orthorhombic BaSrPb<sub>2</sub>O<sub>6</sub> (space group Pmma), Pmma order with 33% unlike pairs by DFT-r2SCAN => volume 15.4 Å³ per atom
monoclinic MnSbSe<sub>2</sub>I (space group C2/m), +3% biaxial strain in the (001) plane by DFT-PBE => a 13.89 Å, b 4.183 Å, lattice parameter c 10.02 Å, ρ<sub>calc</sub> 5.276 g/cm^3, mean nearest-neighbor separation 2.689 Å, shortest Se–neighbor distance in the first coordination shell 2.624 Å [lab value: MnSbSe2I (C2/m): a = 13.319, b = 4.036, c = 10.105 Å (153 K, X-ray diffraction, on the paper's own axes)]
Sr2H2ClBr (space group P4mm), at 8 GPa by DFT-PBEsol => lowest q = 0 optical phonon frequency ν<sub>opt</sub> (minus sign if imaginary) 105.0 cm^-1, average ε<sub>∞</sub> 4.228, static refractive index n(0) averaged over directions 2.056, birefringence n<sub>∥</sub> − n<sub>⊥</sub> relative to the optic axis 0.012
zinc blende InSb (space group F-43m), +1% uniaxial strain along [111] by DFT-r2SCAN (remark: without LO-TO splitting) => ω<sub>max</sub>(Γ) 172 cm^-1 [lab value: unstrained InSb (zinc blende, F-43m): highest zone-centre phonon 180 cm⁻¹ (Raman spectroscopy)]
B1 AgCl by GLLB-SC => theoretical bandgap 2.36 eV [lab value: band gap 3.3 eV (approximate)]
RbFeCl₃ (space group #194), -2% equibiaxial strain in (0001) by DFT-PBEsol => volume 23.5 Å³ per atom
tetragonal YHF<sub>2</sub> (space group P4/mmm) by DFT-PBE (remark: doubtful) => reciprocal of the direction-averaged inverse hole effective mass 0.806 m0
orthorhombic GaB<sub>3</sub>N<sub>2</sub>P<sub>2</sub> (space group Imm2), -0.8% biaxial strain in the (010) plane by PBE+D3(BJ) => maximum distance from N to its first-shell neighbors 1.636 Å, strain perpendicular to the (010) plane 1.115 %
monoclinic Pt<sub>2</sub>RuNiSi<sub>4</sub> (space group Pm) by DFT (LDA) (remark: doubtful: it includes the strain energy of another functional's geometry) => formation enthalpy -0.64 eV/atom
Rb4CuPBr3 (space group P-6m2) by DFT-HSE06 (remark: doubtful: the k-mesh, or the interpolation on it, may be too coarse) => largest on-site spin moment 0.000 μ_B
TaMo₂ReS₈ (space group #25), -0.5% equibiaxial strain in (010) by vdW-DF-C09 => theoretical E<sub>g</sub> (direct) 1.471 eV
monoclinic NaCuH<sub>2</sub>O<sub>2</sub> (space group C2) by DFT-r2SCAN => reciprocal of the direction-averaged inverse hole effective mass 2.466 m0
orthorhombic CoNiF<sub>4</sub> (space group Cmmm) by MACE-MPA-0 (machine-learned potential) (remark: without LO-TO splitting) => ω<sub>max</sub>(Γ) 447 cm^-1
SrHfCu10 (space group P6/mmm) by SevenNet-l3i5 (machine-learned potential) => volume 14.8 Å³ per atom
BiSbSe3, sheet, +1% biaxial strain in its plane by PET-MAD-S 1.6 (machine-learned potential) (remark: without LO-TO splitting) => ω<sub>max</sub>(Γ) 196 cm^-1
monoclinic B<sub>2</sub>NAs (space group Pm) by GFN1-xTB (tight binding) => density of states within about 0.4 eV of the Fermi energy 0.181 states/eV per atom
Hf2S3Se (space group P3m1) by r²SCAN+rVV10 => reciprocal of the direction-averaged inverse hole effective mass 0.329 m0
orthorhombic TaSi<sub>3</sub>C<sub>2</sub>Ge<sub>2</sub> (space group Cmm2), at 5 GPa by DFT-PBEsol => volume 14.6 Å³ per atom
trigonal Zn<sub>4</sub>SeTe<sub>3</sub> (space group P3m1) by DFT-PBEsol => formation enthalpy -0.44 eV/atom
cubic Li<sub>2</sub>AgTl (space group Fm-3m), on the lattice of Li2AgSn by DFT-PBE => C<sub>44</sub> 32.96 GPa, ν<sub>H</sub> 0.299, isotropic aggregate V<sub>P</sub> 2.920 km s⁻¹, shear sound speed (polycrystalline) 1.564 km s⁻¹, elastic Debye temperature θ<sub>D</sub> 200.7 K
MoTeO4 (space group Cmmm) by DFT-PBEsol => formation enthalpy -1.34 eV/atom
trigonal PbGeSi<sub>2</sub>O<sub>8</sub> (space group P3m1) by DFT-r2SCAN => electron band mass 0.61 m0
Rb6ClBr5 (space group C2/m), +1% biaxial strain in the (100) plane by DFT-r2SCAN => maximum distance from Rb to its first-shell neighbors 4.196 Å, strain perpendicular to the (100) plane -0.635 %
SnBe4SSe4 (space group Imm2) by PET-MAD-S 1.6 (machine-learned potential) => lowest q = 0 optical phonon frequency ν<sub>opt</sub> (minus sign if imaginary) -25.93 cm^-1